First-principles data

Calculations on BaPdMnGa (R3m) with WC yield a magnetic moment of 0.89 Bohr magnetons per atom.
Calculations on Ba2CrNbO6 (Fm-3m, cubic) (+0.8% uniaxial strain along [111]) with DFT (PBEsol) (remark: not the ground state) yield a highest spin moment of any atom of 2.631 Bohr magnetons, a magnetocrystalline anisotropy energy E_MCA (positive favors an easy axis) of -0.002 meV atom⁻¹, a magnetocrystalline anisotropy energy density (positive for an easy axis) of -0.019 MJ/m³, an orbital moment m_orb of the most strongly magnetic element of -0.036 Bohr magnetons, an energy relative to the unstrained structure of 0.577 meV atom⁻¹ and an axial stress under uniaxial loading (tensile positive) of 2.094 GPa.
Measurements on La2Zn17 (R-3m) find a = 9.132, c = 13.334 Å (diffraction). Calculations on La2Zn17 (R-3m, rhombohedral) with DFT (PBEsol) yield a cell parameter a of 8.966 angstrom, a lattice constant c of 13.08 angstrom, a mass density of 7.600 g/cm³ and an avg. NN distance rNN of 2.623 angstrom.
Calculations on Pb3Hg2Se5 (R-3m, rhombohedral) with LAK (remark: doubtful: it includes the strain energy of another functional's geometry) yield an E_f of -0.34 eV per atom.
With DFT (r2SCAN), we obtain for W2In2C (P63/mmc, hexagonal) (remark: doubtful: it includes the strain energy of another functional's geometry) an E_f of 0.15 eV per atom.
When C3S8 (P-1) is measured, the volume is 20.98 Å³/atom (diffraction). With MACE-MPA-0+D3(BJ) (machine-learned potential), we obtain for C3S8 (P-1, triclinic) a mean atomic volume of 20.1 Å³ per atom.
Calculations on V6NiP (P-3, trigonal) with PET-OMat-S (machine-learned potential) yield a Hill shear modulus of 95.64 GPa, a VRH Young's modulus of 244.7 GPa, a Γ-point frequency of the computational cell's topmost phonon branch of 330.2 cm-1, an energy relative to the Pm-3 ordering of 5.365 meV atom⁻¹, a νH of 0.279 and a longitudinal wave velocity of the polycrystalline aggregate of 6.913 km/s.
With revTPSS, we obtain for copper(I) phosphide (Pm-3m, cubic) an electron effective mass m* of 0.27 m_0.
With DFT (LDA), we obtain for Ru3NiAl4 (Cmmm, orthorhombic) an electronic density of states near the Fermi level (within about 0.2 eV) of 0.529 states/eV per atom.
With DFT (PBEsol), we obtain for copper(I) hexafluoroantimonate (P-3m1, trigonal) a mass density of 3.564 g/cm³, an avg. NN distance rNN of 1.913 angstrom, a cell parameter a of 5.658 angstrom and a lattice constant c of 15.09 angstrom.
With DFT (PBEsol), we obtain for KNaPuCl6 (Cm, monoclinic) (+1% biaxial strain in the (001) plane) a maximum first-shell bond length around potassium of 3.176 angstrom and an out-of-plane strain ε⊥ for the (001) orientation of -0.806 %.
Measurements on unstrained SrZrO3 (Pnma) find a volume of 13.79 Å³/atom (diffraction). Calculations on SrZrO3 (Pnma) (+1% biaxial strain in the (100) plane) with hybrid DFT (HSE06) yield a mean atomic volume of 14.0 Å³ per atom.
With GFN1-xTB (tight binding), we obtain for TaNb10 (C2/m, monoclinic) (at 10 GPa) a mean atomic volume of 17.5 Å³ per atom.
As measured, Na3N (Pm-3m) has a volume of 26.37 Å³/atom (293 K, diffraction). With WC, we obtain for anti-ReO3-type sodium nitride a mean atomic volume of 26.1 Å³ per atom.
With HISS, we obtain for LaPd3B (Pm-3m, cubic) (on the lattice of YbPd3B) an electronic density of states near the Fermi level (within about 0.2 eV) of 0.647 states/eV per atom.
With WC, we obtain for CaCu4In (F-43m, cubic) (at 6 GPa) an electronic density of states near the Fermi level (within about 0.2 eV) of 0.457 states/eV per atom.
With AM05, we obtain for MgCd2ZnTe4 (P-42m, tetragonal) a mean atomic volume of 32.5 Å³ per atom.
Calculations on D022 NbPd3 (I4/mmm, tetragonal) (+3% biaxial strain in the (110) plane) with TPSS yield a theoretical band-gap energy of 0.00 eV.
As measured, unstrained SrTaNO2 (perovskite, I4/mcm) has an optical gap of 2.1 eV (powder, 298 K, diffuse reflectance onset). Calculations on SrTaNO2 (Pmc21, orthorhombic) (-2% uniaxial strain along [010]) with hybrid DFT (HSE06) yield a theoretical minimum direct energy gap of 2.305 eV, a median of the optical transition energies of 8.114 eV, an energy relative to the unstrained structure of 4.406 meV atom⁻¹ and an axial stress under uniaxial loading (tensile positive) of -5.262 GPa.
Calculations on Ta5Ag (C2/m) with r2SCAN+SOC yield a theoretical band-gap energy of 0.00 eV.
Measurements on unstrained BaS (NaCl type, Fm-3m) find a band gap of 3.81 eV (single crystal, 2 K, indirect, X conduction band to Gamma valence band). With GW (G₀W₀@HSE06), we obtain for rock-salt barium sulfide (+0.8% biaxial strain in the (111) plane) a theoretical band-gap energy of 3.88 eV.
With rVV10, we obtain for COSe (R3m, rhombohedral) (+1.5% biaxial strain in the (10-10) plane) (remark: doubtful) an electron effective mass m* of 1.30 m_0.
With PET-OMat-S (machine-learned potential), we obtain for discandium carbide (P-3m1, trigonal) an E_f of -0.47 eV per atom.
Calculations on Fe3InSn2 (P6/mmm) with PBEsol+DMFT yield a maximum dynamically screened moment of a d shell in the paramagnetic state of 1.539 Bohr magnetons, a largest instantaneous d-shell magnetic moment of 2.167 Bohr magnetons and a quasiparticle mass enhancement of 3.937.
With hybrid DFT (HSE06), we obtain for Hf2FeIr3 (Cmmm, orthorhombic) (+1.5% uniaxial strain along [001]) an electronic density of states near the Fermi level (within about 0.2 eV) of 0.344 states/eV per atom, a spin polarisation near the Fermi level of -29.43 % and a highest spin moment of any atom of 3.124 Bohr magnetons.
Calculations on TiMnFePt (F-43m) with DFT (r2SCAN) (remark: doubtful) yield a transverse acoustic velocity vT in polycrystalline form of 2.363 km/s and a Debye temperature from elastic constants of 327.1 K.
With SevenNet-0 (machine-learned potential), we obtain for HfZr3Sb2As2 (P3m1, trigonal) a bulk modulus B0 of 96 GPa.
Calculations on C14H12N2O4 (P-1, triclinic) with GLLB-SC (remark: doubtful) yield an electron effective mass m* of 4.32 m_0.
With GFN1-xTB (tight binding), we obtain for Pb3ZnSe4 (R-3m, rhombohedral) a min. optical phonon freq. at Γ (imag. as negative) of -32.88 cm-1.
Calculations on C14H8Fe2N6O4S4 (P-1, triclinic) (at 2 GPa) with DFT (LDA) yield a magnetic moment of 0.05 Bohr magnetons per atom.
Calculations on Co2Cu (I4/mcm) with MACE-MPA-0 (machine-learned potential) (remark: without LO-TO splitting) yield a highest Γ-point phonon frequency of 370 cm-1.
Calculations on Mg2Pd6B (Fm-3m, cubic) with DFT (LDA) yield an electronic density of states near the Fermi level (within about 0.2 eV) of 0.323 states/eV per atom.